First-principles data

FeZnTe2 (iron zinc telluride) [P-4m2, No. 115], +3.6% uniaxial strain along [110] by rev-vdW-DF2 → largest spin moment on one atom 2.726 μB, energy relative to the unstrained cell 1.960 meV/atom, uniaxial stress, positive in tension 0.750 GPa
Cs2MnTe2 (cesium manganese telluride) [Ibam, No. 72], -4.5% uniaxial strain along [010], other dimensions held by hybrid DFT (HSE06) → largest spin moment on one atom 4.480 μB
VTiNbO6 (vanadium titanium niobium oxide) [Cm, No. 8], +3% biaxial strain in the (001) plane, other dimensions held by DFT (r2SCAN) → largest spin moment on one atom 1.783 μB
MnBi2S4 (manganese bismuth sulfide), two-dimensional structure by DFT-LDA → largest spin moment on one atom 4.103 μB
Li2EuNb2O7 [Cmcm] by PBE+U → largest spin moment on one atom 6.610 μB
Li4RuMnO6 (lithium ruthenium manganese oxide) [C2, No. 5] by PBE+U → largest spin moment on one atom 3.710 μB
KMo2O4 (potassium molybdenum oxide) [Fd-3m, No. 227] by DFT (PBE) (remark: not the ground state) → largest spin moment on one atom 2.022 μB
CrKAs2O7 [C2, No. 5] by PBE+U → largest spin moment on one atom 2.829 μB
CoCu2SiO4 [Pmn21, No. 31] by DFT (r2SCAN) → largest spin moment on one atom 2.620 μB
GdLaBr6 (gadolinium lanthanum bromide), two-dimensional structure, on the lattice of GdYBr6 by hybrid DFT (HSE06) → largest spin moment on one atom 6.863 μB
CsMnTlF6 (cesium manganese thallium fluoride) [Imma, No. 74] by PBE+U → largest spin moment on one atom 4.620 μB
NaNiO2 (sodium nickel oxide) [Cmcm, No. 63], spins ferromagnetic by PBE+U → largest spin moment on one atom 1.203 μB [measured: NaNiO2 (monoclinic Jahn-Teller distorted layered structure, C2/m): ordered moment 1 μB (powder, for Ni, neutron diffraction)]
Cd4MnSe5 (cadmium manganese selenide) [R3m, No. 160], at 1 GPa by revPBE → largest spin moment on one atom 4.710 μB
BiCo7O12 (bismuth cobalt oxide) [Im-3, No. 204] by DFT (r2SCAN) → largest spin moment on one atom 1.880 μB
BaSr2Ru3O9 (barium strontium ruthenium oxide) [Cmmm, No. 65], -1.5% biaxial strain in the (100) plane by DFT (PBE) (remark: doubtful) → largest spin moment on one atom 1.269 μB
Hf2Ti2VN5 [Imm2] by vdW-DF (remark: doubtful) → largest spin moment on one atom 1.165 μB